DFT results

According to HSE03+SOC, Ta2MoN3 in P-62c, No. 190 has a volume of 11.1 Å³ per atom. At the mBEEF level, NaLi2AuI4 in I-42m, No. 121 shows a volume of 35.0 Å³ per atom. At the HSE06 level, In3BAs3Sb in Pm, No. 6 shows a volume of 25.9 Å³ per atom. At the rMS-RPBEl level, Cu6AuAl in P-6m2, No. 187 shows a volume of 12.6 Å³ per atom. At the r²SCAN level, TlAgCd2F4Cl2 in I4mm, No. 107 (at 1 GPa) shows a volume of 20.0 Å³ per atom. According to PBEsol, PdIn in Pm-3m (+1.6% uniaxial strain along [110]) has a volume of 17.2 Å³ per atom. According to PET-MAD-S 1.6 (machine-learned potential), Hf2CoN in Cmcm, No. 63 (-2.4% uniaxial strain along [010]) has a volume of 13.6 Å³ per atom. According to HSE06+D3(BJ), ordered HfSe1.5Te0.5 in P3m1, No. 156 (-0.75% uniaxial strain along [1-100]) has a volume of 24.7 Å³ per atom. At the HSE06 level, ScNi2In in Immm, No. 71 shows a volume of 15.1 Å³ per atom. According to PBEsol, magnesium sulphate (MgSO4) in I-4, No. 82 has a volume of 17.4 Å³ per atom. As measured, MgSO4 (Pnma) has a volume of 11.35 Å³/atom (293 K, diffraction). According to PBEsol, CoFe7 in Fm-3m, No. 225 (remark: doubtful) has a volume of 10.0 Å³ per atom. At the r²SCAN level, LiKSO4 in I-4 shows a volume of 15.8 Å³ per atom. In experiments on LiKSO4 (P63), the volume is 14.12 Å³/atom (diffraction). According to PBEsol, Cs2ZnF5 in P4/mmm (-2% biaxial strain in the (001) plane) has a volume of 20.4 Å³ per atom. At the MACE-MPA-0 (machine-learned potential) level, Li2MgBr4 in Cmmm shows a volume of 24.5 Å³ per atom. According to PBE0, Sn7S5SeTe in R3m, No. 160 has a volume of 27.0 Å³ per atom. At the PBEsol level, ordered Hf0.5Zr0.5Ge in P4/mmm, No. 123 shows a volume of 19.6 Å³ per atom. According to PBEsol, Cd3Hg2SeTe4 in R3m, No. 160 (-1.6% biaxial strain in the (10-10) plane) has a volume of 32.6 Å³ per atom. At the r²SCAN+SOC level, NaLiTe in Pnma, No. 62 shows a volume of 24.5 Å³ per atom. Measurements on it find a volume of 25.07 Å³/atom (diffraction). At the rSCAN level, cesium iodate (CsIO3) in R3m, No. 160 shows a volume of 20.2 Å³ per atom. Measurements on it find a volume of 20.37 Å³/atom (296 K, diffraction). At the PBEsol level, Hf5BN4 in I4/m, No. 87 (at 6 GPa) shows a volume of 11.6 Å³ per atom. At the PBEsol level, CoNiAs in P4/nmm, No. 129 shows a volume of 12.0 Å³ per atom. At the r²SCAN level, Fe4Al3 in I4/mmm, No. 139 (+4.5% uniaxial strain along [001]) shows a volume of 12.9 Å³ per atom. According to AM05, Mo3Ru in P4/mmm, No. 123 has a volume of 14.9 Å³ per atom. At the r²SCAN+D3(BJ)-ATM level, Hf3MoCN3 in Amm2, No. 38 shows a volume of 11.4 Å³ per atom. According to PBEsol, LaCaNiCu in Amm2, No. 38 has a volume of 22.2 Å³ per atom. According to PBEsol, AlZn3 in R-3m, No. 166 has a volume of 14.8 Å³ per atom. According to PET-MAD-S 1.6+D3(BJ) (machine-learned potential), MoW3S4Se4 in P1, No. 1 has a volume of 19.3 Å³ per atom. According to LDA, SrPbBr4 in C2/m has a volume of 33.4 Å³ per atom. At the r²SCAN level, CaPb2SnTe4 in P2/m (+1.2% uniaxial strain along [001]) shows a volume of 34.0 Å³ per atom. According to HSE06, RbLiGa2S4 in I-4, No. 82 (+1% biaxial strain in the (100) plane) has a volume of 24.3 Å³ per atom. According to SCAN, Sc2RuAl in P4/mmm, No. 123 (at 1.5 GPa) has a volume of 17.6 Å³ per atom. At the PBEsol level, ZrNbMo in P3m1, No. 156 shows a volume of 17.9 Å³ per atom.